First-principles data

crystal; symmetry; system; method; remark; result; experiment
Ga4Al3P4As3; Cm; substitutional Ge on the Al site (GeAl) (site 3 of 3), on 1 of 9 sublattice sites; r2SCAN+D3(BJ); -; "calculated widest gap near the Fermi level 1.675 eV; calculated gap between filled and empty levels 0.000 eV"; -
Zn2SiO4; I-42d; -; HSE06; -; "calculated widest gap near the Fermi level 4.665 eV; calculated gap between filled and empty levels 4.665 eV"; Zn2SiO4 (willemite, R-3): band gap 5.4 eV
ZnCN2; I-42d; Hg substituting for Zn, 1 in 12; HSE06; -; "calculated widest gap near the Fermi level 4.139 eV; calculated gap between filled and empty levels 4.139 eV"; undoped ZnCN2 (I-42d): band gap 4.32 eV (indirect gap)
chalcopyrite copper gallium sulfide; I-42d; -; DD-RSH-CAM; -; "calculated widest gap near the Fermi level 2.603 eV; calculated gap between filled and empty levels 2.603 eV"; band gap 2.43 eV (chalcopyrite)
thallium tetracyanoborate; C2/c; neutral Ar in an interstitial position (Ar_i), supercell size: 40 atoms; PBE0; -; "calculated widest gap near the Fermi level 7.234 eV; calculated gap between filled and empty levels 7.234 eV"; -
WAlO4; C2/m; Sb substituting for Al, 1 in 8; HSE06; -; "calculated widest gap near the Fermi level 0.977 eV; calculated gap between filled and empty levels 0.818 eV"; -
yttrium zirconate; C2/m; substitutional N on the O site (NO) (4-fold site), on 1 of 21 sublattice sites; DD-RSH-CAM; doubtful; calculated widest gap near the Fermi level 4.280 eV; -
Al8PAs5Sb2; Pm; neutral Sb vacancy (VSb) (site 2 of 2), supercell size: 64 atoms; r2SCAN+D3(BJ); -; "calculated widest gap near the Fermi level 0.538 eV; calculated gap between filled and empty levels 0.538 eV"; -
ordered ZnS0.75Te0.25; Amm2; neutral S vacancy (VS) (site 1 of 2), supercell size: 32 atoms; r2SCAN; -; "calculated widest gap near the Fermi level 1.302 eV; calculated gap between filled and empty levels 1.302 eV"; -
delafossite AgInO2; R-3m; Zn substituting for In, 1 in 7; B3PW91; doubtful: the cells may be in different spin or electronic states, so their differences needn't come from the stated change; "calculated widest gap near the Fermi level 1.577 eV; net spin moment of the cell 0.250 μB; largest spin moment on one atom 0.027 μB"; undoped AgInO2 (R-3m): band gap 2.0 eV
In4P2AsSb; P-4m2; neutral As-on-P antisite (AsP), supercell size: 32 atoms; HISS; -; "calculated widest gap near the Fermi level 0.804 eV; calculated gap between filled and empty levels 0.804 eV"; -
Mg2WO5; Cmcm; substitutional S on the O site (SO) (3-fold site), on 1 of 30 sublattice sites; LDA; -; "calculated widest gap near the Fermi level 1.888 eV; calculated gap between filled and empty levels 1.888 eV"; -
Cd5SSe2Te2; Cm; substitutional Cl on the Se site (ClSe) (site 1 of 2), on 1 of 6 sublattice sites; LDA; -; "calculated widest gap near the Fermi level 0.290 eV; calculated gap between filled and empty levels 0.000 eV"; -
MgS2O7; P-1; -; PBEsol+D3; -; "calculated widest gap near the Fermi level 6.018 eV; calculated gap between filled and empty levels 6.018 eV"; -
Al6BP7; R3m; Se substituting for P (site 4 of 7), 1 in 21; DD-RSH-CAM; -; "calculated widest gap near the Fermi level 1.357 eV; largest spin moment on one atom 0.042 μB"; -
calcium tungstate; P2/c; -; r2SCAN; -; "calculated widest gap near the Fermi level 3.890 eV; calculated gap between filled and empty levels 3.890 eV"; -